Computed values

compound	space group	case	experiment	functional	remark	computed E_g [eV]
ordered BaPdSe0.5S1.5	No. 46	-	-	PBEsol	-	0.18
Sc3Co2Ga	No. 123	antiferromagnetic order between adjacent (100) planes	-	r2SCAN	-	0.00
CrNi2Al	Fm-3m	-	-	HSE06	-	0.00
C14H8N2	P21	-	-	LDA	doubtful: this method may have relaxed the cell to another structure than the given one	2.53
Mg2Sn5S5Se2	R3m	-1.6% biaxial strain in the (10-10) plane	-	LDA	-	0.00
C4H10N2O4	No. 19	at 4 GPa	C4H10N2O4 (P212121) at ambient pressure: optical gap 5.1 eV (single crystal, UV-vis absorbance and diffuse reflectance edge)	DD-r2SCANH	-	8.83
In4Al3P5As2	No. 160	uniaxial strain ∥ [11-20]: +2%	-	BLYP+D3	-	0.95
ordered Al0.5Ga0.5NbO4	No. 8	-	-	TASK	-	4.37
Ba2AlTaO6	Fm-3m	-	-	r2SCAN	-	4.08
ordered Mg0.6Hg0.4S0.2Te0.8	No. 160	-	-	SOGGA11-X	-	2.93
Pb5Zn2Se3Te4	No. 44	-	-	r2SCAN	-	0.44
TaMo3SSe7	No. 6	-	-	r2SCAN+rVV10	-	0.00
Ga2SeS	R3m	R3m order with 33% unlike pairs	-	r2SCAN+D3(BJ)	-	1.63
W3Ge	No. 223	-	-	HSE06	-	0.00
In4Ga2Te3Se3	No. 156	at 2 GPa	-	HSE06+D3	-	0.96
ordered Sn0.5Si0.5O2	No. 149	(0001) biaxial strain, ε = +1.5%	-	PBEsol0	-	4.54